As measured, NaF (Fm-3m) at ambient pressure has a volume of 12.44 Å³/atom (303 K, diffraction).
Q: What does r2SCAN+rVV10 give for rock-salt sodium fluoride (#225) (at 9 GPa)?
A: The volume per atom is 11 A^3/atom.

Task: estimate the r²SCAN result for InGaAs2 (Pmn21).
Answer: volume per atom 25 A^3/atom

Q: What does PBE give for NaBaIn2GaP4 (P-42m) (-1.5% uniaxial strain along [001])?
A: The volume per atom is 28 A^3/atom.

Q: What does PW91 give for Ge$_{3}$C (#156)?
A: The volume per atom is 19 A^3/atom.

As measured, Hf2Au (I4/mmm) has a volume of 20.19 Å³/atom (diffraction).
Q: What does r2SCAN+rVV10 give for Hf$_{2}$Au (#139)?
A: The volume per atom is 20 A^3/atom.

Experimentally, Ru (P63/mmc) at ambient pressure has a volume of 13.57 Å³/atom (diffraction).
Task: estimate the PBEsol result for hcp ruthenium (at 6 GPa).
Answer: volume per atom 13 A^3/atom

Q: What does PBE give for PdNi3GeSi (Pmma) (at 3 GPa)?
A: The volume per atom is 12 A^3/atom.

Task: estimate the PBE result for InGa$_{2}$BN$_{4}$ (#156).
Answer: volume per atom 11 A^3/atom

Experiment gives BaAs2 (Pc) a volume of 28.99 Å³/atom (diffraction).
Task: estimate the r2SCAN+D3(BJ) result for BaAs$_{2}$ (#191).
Answer: volume per atom 28 A^3/atom

Q: What does PBE give for FePtPdNi (#47) (-2.4% isotropic strain within the (010) plane)?
A: The volume per atom is 13 A^3/atom.

Q: What does MACE-MPA-0+D3(BJ) (machine-learned potential) give for HfTi$_{2}$GeO$_{8}$ (#10)?
A: The volume per atom is 11 A^3/atom.

Q: What does PBEsol give for ordered Ru$_{2}$Ge$_{0.5}$Si$_{0.5}$ (#187) (at 6 GPa)?
A: The volume per atom is 13 A^3/atom.

Task: estimate the PBEsol result for BaPbTiSnO$_{6}$ (#131).
Answer: volume per atom 13 A^3/atom

Q: What does PBE+D3(BJ) give for MgTeO (R3)?
A: The volume per atom is 17 A^3/atom.

In the lab, MnS (F-43m) shows a volume of 21.95 Å³/atom (diffraction).
Q: What does PBEsol give for MnS (R-3m)?
A: The volume per atom is 16 A^3/atom.

Task: estimate the r2SCAN+D3(BJ) result for AlB$_{5}$N$_{6}$ (#156).
Answer: volume per atom 10 A^3/atom

Task: estimate the PET-OMat-S (machine-learned potential) result for InGaAl3P5 (Imm2, no. 44) ((010) in-plane biaxial strain of +1.2%).
Answer: volume per atom 22 A^3/atom

When SiC (P3m1) is measured, the volume is 10.35 Å³/atom (diffraction).
Q: What does MEAM (force field) give for 33R-SiC (R3m)?
A: The volume per atom is 10 A^3/atom.

Task: estimate the PBE result for MgHgZn2S4 (P3m1) (+1.2% biaxial strain in the (0001) plane).
Answer: volume per atom 23 A^3/atom

Q: What does r²SCAN give for Cd$_{2}$ZnTe$_{3}$ (#156)?
A: The volume per atom is 33 A^3/atom.

In the lab, unstrained MoN (P63mc) shows a volume of 10.01 Å³/atom (diffraction).
Task: estimate the PBEsol result for NiAs-type molybdenum mononitride (#194) (+2.25% isotropic strain within the (0001) plane).
Answer: volume per atom 10 A^3/atom

Q: What does MACE-MPA-0 (machine-learned potential) give for BST50 (BaSrTi$_{2}$O$_{6}$) (#225) (+0.75% isotropic strain within the (001) plane)?
A: The volume per atom is 13 A^3/atom.

Q: What does PBEsol give for Na$_{3}$Li$_{3}$CdBr$_{8}$ (#12) (+1.5% isotropic strain within the (100) plane)?
A: The volume per atom is 25 A^3/atom.

Experiment gives unstrained Pt3Ag (Pm-3m) a volume of 14.83 Å³/atom (diffraction).
Q: What does PBEsol give for L12 Pt$_{3}$Ag (+1.5% isotropic strain within the (110) plane)?
A: The volume per atom is 16 A^3/atom.

Experiment gives unstrained Li2SrNb2O7 (I4/mmm) a volume of 11.76 Å³/atom (diffraction).
Task: estimate the PBE result for Li2SrNb2O7 (I4/mmm) (+1.5% uniaxial strain along [001]).
Answer: volume per atom 12 A^3/atom

When CsGeI3 (R3m) is measured, the volume is 42.79 Å³/atom (293 K, diffraction).
Task: estimate the LDA result for cesium germanium iodide (CsGeI$_{3}$) (#127) (remark: doubtful: differences from other cells or methods may come from unequal k-meshes, smearings or other settings).
Answer: volume per atom 39 A^3/atom

Experimentally, unstrained InGaO3 (P63/mmc) has a volume of 11.42 Å³/atom (diffraction).
Q: What does PBE give for InGaO$_{3}$ (#148) (+2.4% isotropic strain within the (0001) plane)?
A: The volume per atom is 12 A^3/atom.

Experiment gives HfO2 (P21/c) a volume of 11.53 Å³/atom (diffraction).
Task: estimate the revPBE result for tetragonal hafnium oxide.
Answer: volume per atom 12 A^3/atom

As measured, ZrO2 (Fm-3m) has a volume of 10.99 Å³/atom (diffraction).
Q: What does r²SCAN give for cubic ZrO2 (Fm-3m)?
A: The volume per atom is 11 A^3/atom.

Q: What does r²SCAN give for La$_{3}$Ag$_{3}$Si$_{2}$Ge (#174) (-1% isotropic strain within the (0001) plane)?
A: The volume per atom is 23 A^3/atom.

Task: estimate the PBEsol result for CoNiSi$_{4}$ (#123) (-2.4% [100] uniaxial strain).
Answer: volume per atom 13 A^3/atom

Task: estimate the GFN1-xTB (tight binding) result for B$_{2}$NP (#160).
Answer: volume per atom 9 A^3/atom